[SevenNet-0 (machine-learned potential)] tetragonal AlLa₃Y₂ in P4/mmm: cell volume per atom = 32.6 A^3/atom
[hybrid DFT (HSE06)] L12 Pt3Ag in Pm-3m, -0.8% uniaxial strain along [001]: cell volume per atom = 15.5 A^3/atom; vs measured: unstrained Pt3Ag (Pm-3m): volume = 14.83 Å³/atom (diffraction)